Simulation summary

YSc2N3(110) surface (I4/mmm), 9.3 Å film by PBEsol -> calculated VBM–CBM gap 0.00 eV
ordered Sr3Al0.5Ga0.5N3 (P-6) by HSE06@PBE -> calculated VBM–CBM gap 1.43 eV
trigonal tellurium(0001) surface, 6.0 Å film by HSE03 -> calculated VBM–CBM gap 0.74 eV [measured: bulk Te (P3221): band gap = 0.33 eV]
BeZn3S3Se (Cm) by HSE06 -> calculated VBM–CBM gap 3.17 eV
BPC2(110) surface (P222_1), 11.4 Å film by HSE06@PBE -> calculated VBM–CBM gap 0.79 eV
ordered InP0.6As0.2Sb0.2(11-20) surface (R3m), 8.7 Å film by PBE -> calculated VBM–CBM gap 0.94 eV
ordered W0.5Mo0.5Se0.75S0.25Te, sheet by HSE06@PBE -> calculated VBM–CBM gap 1.74 eV
NaBH4 (P42/nmc), (001) surface, 14.5 Å film by PBEsol -> calculated VBM–CBM gap 5.82 eV
ordered Ta0.5Nb0.5P(100) surface (Imm2), 8.3 Å film by HSE06 -> calculated VBM–CBM gap 0.00 eV
strontium gallium tantalate (I4/m) by PBE0@PBE -> calculated VBM–CBM gap 6.71 eV
ScNbInC(10-10) surface (P6_3mc), 8.4 Å film by PBEsol -> calculated VBM–CBM gap 0.00 eV
SrCaSi(010) surface (Pnma), 4.9 Å film by PBEsol -> calculated VBM–CBM gap 0.00 eV
1T-cobalt ditelluride, sheet, 2 layers by PBE+D2 -> calculated VBM–CBM gap 0.00 eV [measured: bulk CoTe2 (Pnnm): band gap = 0 eV (a metal, no gap)]
ordered Ge0.25Si0.75(001) surface (P2/m), 6.8 Å film, hydrogen-capped by HSE06@PBE -> calculated VBM–CBM gap 1.72 eV
Li3TlSe3 (Pm-3m) by PBE -> calculated VBM–CBM gap 0.00 eV
Rh (Fm-3m), (111) surface, 15.3 Å film by revPBE -> calculated VBM–CBM gap 0.00 eV [measured: bulk Rh (Fm-3m): band gap = 0 eV (a metal, no gap)]